Calculated properties

With PBE+D3, we obtain for the (100) surface of Ga2AlP3 (space group I-4m2) (7.7 Å film) an electron affinity of 4.14 eV.
With PBEsol, we obtain for the (100) surface of LaCuOS (space group P4/nmm) (5.9 Å film) an electron affinity of 2.76 eV.
With SCAN, we obtain for the (001) surface of rock-salt NaCl (space group Fm-3m) (5.6 Å film) an electron affinity of 1.25 eV. When NaCl (Fm-3m) is measured, the electron affinity is 0.8 eV (published photoelectric threshold minus luminescence-excitation gap).
Calculations on the (11$\bar{2}$0) surface of In$_{2}$NP (space group P3m1) (thickness t = 7.8 Å) with PBE+D3(BJ) yield an electron affinity of 4.61 eV.
With HSE06, we obtain for trigonal Cd3SSeTe (11-20) (space group P3m1) (8.7 Å thick film) an electron affinity of 3.81 eV.
Calculations on the (010) surface of Nb$_{2}$O$_{5}$ (space group Pmmn) (thickness t = 6.4 Å) with PBE yield an electron affinity of 4.13 eV. In the lab, Nb2O5 (phase not stated) shows an electron affinity of 4.25 eV.
Calculations on the (100) surface of Li2MgZrO4 (space group I-4m2) (8.4 Å film) with PBEsol yield an electron affinity of 1.52 eV.
Calculations on the (110) surface of zincblende AlN (thickness t = 18.6 Å) with r2SCAN yield an electron affinity of 2.57 eV. In the lab, AlN (wurtzite, P63mc) shows an electron affinity of 1.9 eV (298 K).
Calculations on the (11$\bar{2}$0) surface of CuCaP (space group P6$_{3}$/mmc) (thickness t = 6.1 Å) with PBE yield an electron affinity of 3.65 eV.
With rev-vdW-DF2, we obtain for the (010) surface of ordered Ta$_{0.5}$Nb$_{0.5}$As$_{0.5}$P$_{0.5}$ (space group Imm2) (thickness t = 3.4 Å) an electron affinity of 5.03 eV.
With PBE, we obtain for an atomically thin sheet of AgP$_{2}$SbSe$_{6}$ (space group C2) (2 ML) an electron affinity of 4.09 eV.
With r2SCAN, we obtain for the (100) surface of ThOS (space group P4/nmm) (thickness t = 9.8 Å) an electron affinity of 2.79 eV.
Calculations on an atomically thin sheet of AlB$_{3}$N$_{2}$P$_{2}$ (space group Cm) (1L nanosheet) with HSE06@PBE yield an electron affinity of 3.26 eV.
With LDA, we obtain for the (111) surface of antifluorite Na$_{2}$O (thickness t = 19.2 Å) an electron affinity of 1.68 eV.
With PBEsol, we obtain for the (100) surface of ordered Sr$_{0.5}$Ca$_{0.5}$H$_{2}$ (space group Pmn2$_{1}$) (thickness t = 9.3 Å) an electron affinity of 1.28 eV.
Calculations on the (11-20) surface of SnSi2 (space group P3m1) (8.2 Å film, hydrogen-capped) with PBEsol yield an electron affinity of 3.50 eV.
Calculations on the (001) surface of ordered Si$_{0.5}$Ge$_{0.5}$ (space group Pmma) (H-terminated 11.1 Å slab) with HSEsol yield an electron affinity of 3.43 eV.
Calculations on the (110) surface of ordered Ga$_{0.5}$Al$_{0.5}$N (space group P4/mmm) (thickness t = 12.4 Å) with PBEsol yield an electron affinity of 3.52 eV.
With RPBE+D3, we obtain for an atomically thin sheet of ordered Bi$_{2}$Te$_{1.5}$Se$_{1.5}$ an electron affinity of 4.66 eV.
With r²SCAN+rVV10, we obtain for an atomically thin sheet of rhombohedral Bi$_{2}$Se$_{3}$ (3 ML) an electron affinity of 5.09 eV.
Calculations on the (11$\bar{2}$0) surface of ZnSiN$_{2}$ (space group P3m1) (thickness t = 4.6 Å) with PBEsol yield an electron affinity of 4.47 eV.
Calculations on Si substituting for As (site 3 of 3) in a sheet of Ge2AsP (16.7% Si) with r2SCAN (remark: doubtful) yield an electron affinity of 4.93 eV.
With r²SCAN+rVV10, we obtain for the (001) surface of PdSbSe (space group P2$_{1}$3) (thickness t = 6.3 Å) an electron affinity of 4.83 eV.
With PBE+D3(BJ), we obtain for the (010) surface of GeSi$_{2}$N$_{4}$ (space group P2$_{1}$/m) (thickness t = 7.4 Å) an electron affinity of 4.81 eV.
With HSE06@PBE, we obtain for the (11$\bar{2}$0) surface of norsethite MgBaC$_{2}$O$_{6}$ (space group R$\bar{3}$m) (thickness t = 10.1 Å) an electron affinity of 2.01 eV.
With HSE03, we obtain for an atomically thin sheet of Sc$_{6}$Se$_{3}$TeS$_{5}$ (remark: doubtful) an electron affinity of 4.83 eV.
Calculations on a neutral missing arsenic atom in a sheet of BAs (32-atom host supercell) with r2SCAN yield an electron affinity of 4.69 eV.
Calculations on a (100) slab of ordered Hg$_{0.5}$Zn$_{0.5}$F$_{2}$ (thickness ≈ 10 Å, indexed as {110} in the underlying tetragonal cell) with HSE06@PBE yield an electron affinity of 5.80 eV.
With PBEsol, we obtain for an atomically thin sheet of ordered SnS$_{0.5}$Se$_{0.5}$ an electron affinity of 3.38 eV.
With LDA, we obtain for an atomically thin sheet of SO$_{6}$I$_{2}$ (space group C2/c) (1L nanosheet) an electron affinity of 5.46 eV.
Calculations on an atomically thin sheet of BiSbTe$_{3}$ (space group R3m) (2 ML) with HSE06@PBE (remark: doubtful) yield an electron affinity of 4.13 eV.
Calculations on the (001) surface of ordered Sn$_{0.5}$Ge$_{0.5}$O$_{2}$ (space group P2/c) (thickness t = 7.6 Å) with PBE yield an electron affinity of 6.49 eV.